First-principles data

In the lab, NaMgAs (P4/nmm) shows a volume of 23.18 Å³/atom (diffraction). HSE06 predicts that NaMgAs in P4/nmm, no. 129 has an average volume per atom of 23 Å^3/atom. r2SCAN gives GdPd4Ag in F-43m, no. 216 an average volume per atom of 18 Å^3/atom. r2SCAN predicts that Na3Os4O12 in R-3m, no. 166 has an average volume per atom of 14 Å^3/atom. In experiments on NaOH (P21/m), the volume is 10.98 Å³/atom (diffraction). r2SCAN+D3 predicts that alpha-NaOH in Cmcm has an average volume per atom of 10 Å^3/atom. Experiment gives KAsF6 (R-3) a volume of 14.17 Å³/atom (291 K, diffraction). r2SCAN predicts that potassium hexafluoroarsenate (KAsF6) in Fm-3m, no. 225 has an average volume per atom of 21 Å^3/atom. HSE06 predicts that MgS2O7 in C2 has an average volume per atom of 14 Å^3/atom. r2SCAN+rVV10 gives Ag2MgO4 in P2/m an average volume per atom of 14 Å^3/atom. r2SCAN+rVV10 gives Be2Cl3F in P-31m an average volume per atom of 19 Å^3/atom. r2SCAN+rVV10 predicts that Cs2CuPdCl5 in P4/mmm has an average volume per atom of 26 Å^3/atom. r2SCAN+rVV10 gives ThUSb2As2 in I4/mmm an average volume per atom of 26 Å^3/atom. PBE gives MnNiSi in Pnma an average volume per atom of 12 Å^3/atom. r2SCAN+rVV10 gives Ga(SO4)F in Cm an average volume per atom of 12 Å^3/atom.